DFT results

Ti6BSb2 [P-62m, no. 189] was studied in r2SCAN, where its D_calc equals 5.997 g/cc, its nearest-neighbor distance averaged over all atoms equals 2.547 Å, its a equals 7.001 Å, its c lattice constant equals 3.532 Å and its average nearest-neighbor distance at the 9-coordinate Sb site equals 2.815 Å.
Within PBEsol, Cs3GaF6 [P-1, no. 2] is found to have a D_calc of 4.746 g/cc, a nearest-neighbor distance averaged over all atoms of 2.221 Å, an a of 6.491 Å, a length of lattice vector b of 6.495 Å, a c lattice constant of 6.673 Å and a Cs–neighbour distance averaged over the 6 closest atoms of 2.994 Å.
Within r2SCAN, InGa3Al2P4As2 [Cm, no. 8] is found to have a D_calc of 4.096 g/cc, a nearest-neighbor distance averaged over all atoms of 2.389 Å, an a of 20.57 Å, a length of lattice vector b of 3.966 Å, a c lattice constant of 6.869 Å and an angle between the a and c axes of the conventional cell of 109.5 °.
Within PBEsol, CoNi3Mn2 [P2/m, no. 10] (remark: not the ground state) is found to have a D_calc of 8.885 g/cc, a nearest-neighbor distance averaged over all atoms of 2.452 Å, an a of 4.307 Å, a length of lattice vector b of 2.460 Å, a c lattice constant of 6.083 Å and an angle between the a and c axes of the conventional cell of 90.27 °.
LaAl3 (lanthanum trialuminide) [Pmmn, no. 59] was studied in r2SCAN, where its D_calc equals 4.111 g/cc, its nearest-neighbor distance averaged over all atoms equals 2.870 Å, its a equals 4.557 Å, its length of lattice vector b equals 6.267 Å, its c lattice constant equals 6.219 Å and its minimum distance from Al to any other atom equals 2.734 Å. Experimentally, LaAl3 (P63/mmc) has a density of 4.12 g/cm³ (X-ray density).
Ca3BN3 [P4/mmm, no. 123] was studied in r2SCAN, where its D_calc equals 2.817 g/cc, its nearest-neighbor distance averaged over all atoms equals 1.898 Å, its a equals 3.547 Å, its c lattice constant equals 8.108 Å and its average distance from the Ca site to the atoms in its nearest-neighbour shell equals 2.495 Å. Experimentally, Ca3BN3 (P4/mmm) has a = 3.549, c = 8.214 Å (diffraction).
V2CuS4 [Imm2, no. 44] (at a pressure of 20 GPa) was studied in r2SCAN, where its D_calc equals 4.979 g/cc, its nearest-neighbor distance averaged over all atoms equals 2.271 Å, its shortest S–neighbor distance in the first coordination shell equals 2.264 Å, its longest S–neighbour distance in the first coordination sphere equals 2.303 Å and its (V − V0)/V0 equals -23.03 %. In experiments on V2CuS4 (spinel, Fd-3m) at ambient pressure, the density is 4.12 g/cm³ (X-ray density).
LaPtCu4 [F-43m, no. 216] was studied in r2SCAN, where its D_calc equals 10.64 g/cc, its nearest-neighbor distance averaged over all atoms equals 2.655 Å, its a equals 7.161 Å and its average nearest-neighbor distance at the 16-coordinate Pt site equals 2.999 Å.
In3Al3Sb2As4 [P3m1, no. 156] was studied in r2SCAN, where its D_calc equals 4.823 g/cc, its nearest-neighbor distance averaged over all atoms equals 2.570 Å, its a equals 4.286 Å, its c lattice constant equals 20.96 Å and its average nearest-neighbor distance at the 4-coordinate Sb site equals 2.669 Å.
In2S3 (diindium trisulfide) [R-3m, no. 166] was studied in r2SCAN+rVV10, where its D_calc equals 4.828 g/cc, its nearest-neighbor distance averaged over all atoms equals 2.574 Å, its a equals 3.800 Å, its c lattice constant equals 26.88 Å and its average nearest-neighbor distance at the 6-coordinate In site equals 2.668 Å. Experiment gives In2S3 (β, I41/amd) a density of 4.61 g/cm³.
Cd2ZnSe3 [Imm2, no. 44] was studied in r2SCAN, where its D_calc equals 5.475 g/cc, its nearest-neighbor distance averaged over all atoms equals 2.522 Å, its a equals 4.203 Å, its length of lattice vector b equals 12.67 Å, its c lattice constant equals 6.003 Å and its average nearest-neighbor distance at the 4-coordinate Zn site equals 2.471 Å.
Within r2SCAN, FeRhCoSi [F-43m, no. 216] is found to have a D_calc of 8.388 g/cc, a nearest-neighbor distance averaged over all atoms of 2.509 Å, an a of 5.795 Å and an average nearest-neighbor distance at the 8-coordinate Fe site of 2.509 Å.
Within r2SCAN, BaGeP [P-6m2, no. 187] is found to have a D_calc of 4.915 g/cc, a nearest-neighbor distance averaged over all atoms of 2.874 Å, an a of 4.434 Å, a c lattice constant of 4.781 Å and an average nearest-neighbor distance at the 3-coordinate P site of 2.560 Å.
Within r2SCAN, Ag4CuAl5 [P4/mmm, no. 123] is found to have a D_calc of 6.620 g/cc, a nearest-neighbor distance averaged over all atoms of 2.767 Å, an a of 2.856 Å, a c lattice constant of 19.37 Å and an average distance from the Ag site to the atoms in its nearest-neighbour shell of 2.946 Å.
Within PBEsol, CuPbBi [F-43m, no. 216] is found to have a D_calc of 10.62 g/cc, a nearest-neighbor distance averaged over all atoms of 2.899 Å, an a of 6.694 Å and an average nearest-neighbor distance at the 4-coordinate Pb site of 2.899 Å.
Within r2SCAN, Ga5N3Sb2 [R3m] is found to have a D_calc of 6.182 g/cc, a nearest-neighbor distance averaged over all atoms of 2.203 Å, an a of 3.166 Å, a c lattice constant of 58.88 Å and an average nearest-neighbor distance at the 4-coordinate Sb site of 3.067 Å.
Within r2SCAN, AgAlSiSe4 [I-4, no. 82] is found to have a D_calc of 4.588 g/cc, a nearest-neighbor distance averaged over all atoms of 2.361 Å, an a of 5.822 Å, a c lattice constant of 10.23 Å and a Se–neighbour distance averaged over the 3 closest atoms of 2.455 Å.
Within r2SCAN, Nowotny–Juza lithium zinc arsenide (uniaxial strain ∥ [110]: +2%) is found to have a D_calc of 4.689 g/cc, a nearest-neighbor distance averaged over all atoms of 2.552 Å, a shortest Li–neighbor distance in the first coordination shell of 2.555 Å, a longest Li–neighbour distance in the first coordination sphere of 2.581 Å and a mean transverse normal strain of -0.363 %. Experiment gives unstrained LiZnAs (zincblende, F-43m) a density of 4.58 g/cm³.
Within r2SCAN, ZrW2Mo2C5 [P3m1, no. 156] is found to have a D_calc of 10.86 g/cc, a nearest-neighbor distance averaged over all atoms of 2.197 Å, an a of 2.962 Å, a c lattice constant of 14.31 Å and an average nearest-neighbor distance at the 6-coordinate Zr site of 2.354 Å.
Within r2SCAN, HfRhSi2 [Pmn2_1, no. 31] is found to have a D_calc of 9.383 g/cc, a nearest-neighbor distance averaged over all atoms of 2.524 Å, an a of 3.915 Å, a length of lattice vector b of 5.916 Å, a c lattice constant of 5.158 Å and an average nearest-neighbor distance at the 7-coordinate Rh site of 2.510 Å.
Within r2SCAN, SnZrF6 [R-3] is found to have a D_calc of 3.127 g/cc, a nearest-neighbor distance averaged over all atoms of 2.065 Å, an a of 6.242 Å, a c lattice constant of 15.29 Å and an average distance from the F site to the atoms in its nearest-neighbour shell of 2.017 Å. In experiments on SnZrF6 (phase not stated), the density is 4.21 g/cm³ (298 K).
Pt2Si (diplatinum silicide) [Immm, no. 71] was studied in r2SCAN, where its D_calc equals 16.06 g/cc, its nearest-neighbor distance averaged over all atoms equals 2.511 Å, its a equals 2.906 Å, its length of lattice vector b equals 3.010 Å, its c lattice constant equals 9.890 Å and its average nearest-neighbor distance at the 12-coordinate Pt site equals 2.807 Å. Experiment gives Pt2Si (α, ZrH2 type, I4/mmm) a density of 15.196 g/cm³ (at 34 at.% Si, X-ray density).
Within HSE06, HfThF8 [I-4m2] is found to have a D_calc of 6.530 g/cc, a nearest-neighbor distance averaged over all atoms of 2.124 Å, an a of 6.949 Å, a c lattice constant of 5.924 Å and an average distance from the F site to the atoms in its nearest-neighbour shell of 2.260 Å.
CdSO4 (anhydrous cadmium sulfate) [Cmcm, no. 63] was studied in r2SCAN, where its D_calc equals 4.733 g/cc, its nearest-neighbor distance averaged over all atoms equals 1.609 Å, its a equals 6.790 Å, its length of lattice vector b equals 6.314 Å, its c lattice constant equals 6.825 Å and its average nearest-neighbor distance at the 8-coordinate Cd site equals 2.433 Å. As measured, CdSO4 (Pmn21) has a density of 4.691 g/cm³ (given as specific gravity).